Calculated properties

Within r2SCAN, RhTiZr(001) surface (space group #38) is found to have a *H₂O adsorption energy ΔE from r2SCAN of -1.03 eV, a *NH₃ adsorption energy ΔE from r2SCAN of -1.12 eV and an adsorption energy of H₂O relative to that of NH₃ at the r²SCAN level of 0.10 eV.
Within HSE06, Al₃MgKN₄ (space group #2) is found to have a theoretical smallest valence-to-conduction band separation at the same k-point of 4.80 eV, a density of 3.11 g/cm³ and an energy relative to competing phases of 38 meV atom⁻¹.
Within r²SCAN+rVV10, Pd₄Lu₃ (space group #148) is found to have a ΔHf of -0.97 eV per atom.
La₂BaO₄ (space group #227) was studied in G0W0@r²SCAN, where its theoretical G₀W₀ gap equals 5.21 eV.
Within r²SCAN+U, SrLaScTiO6 (space group Pc) is found to have a shear modulus μ of 93 GPa and a Young modulus of 236 GPa.
Within r²SCANh, MgBeS2 (space group I-42d) is found to have an atomic volume of 18.1 A^3/atom.
Within r2SCAN, L21 AlFeCo₂ is found to have a current spin polarization (I_maj − I_min)/(I_maj + I_min) of 99 %, a smallest unscreened plasma frequency for any polarisation direction of 5.71 eV, an ωp (maximum over directions) of 5.71 eV, a resistivity scaling figure of merit ρ0 × λ of 12.9 10⁻¹⁶ Ω m², a best-axis ρλ product of 12.9 10⁻¹⁶ Ω m² and a ρλ along the worst axis of 12.9 10⁻¹⁶ Ω m².
Within the study of doping limits (r²SCAN+rVV10, against HSE06's band edges), AlGa₃In₂As₆ (space group #1) is found to have an n-type doping limit below the CBM of -0.50 eV and a lowest Fermi level attainable by p-type doping, referenced to the VBM of -0.55 eV.
SrCa₂OHF₅ (space group #156) was studied in HSE06, where its theoretical smallest valence-to-conduction band separation at the same k-point equals 7.75 eV.
Within r²SCAN+rVV10, HgF2 (space group P63mc) is found to have an atomic volume of 13.9 A^3/atom. Experimentally, HgF2 (Fm-3m) has a volume of 14.17 Å³/atom (diffraction).
Within r2SCAN, Ta₇Sc₂O₂ (space group #139) is found to have an atomic volume of 15.8 A^3/atom.
GeO2 (space group Pnma) was studied in HSE06, where its theoretical smallest valence-to-conduction band separation at the same k-point equals 4.48 eV. In experiments on GeO2 (rutile, P42/mnm), the optical gap is 5.35 eV (direct-allowed transition).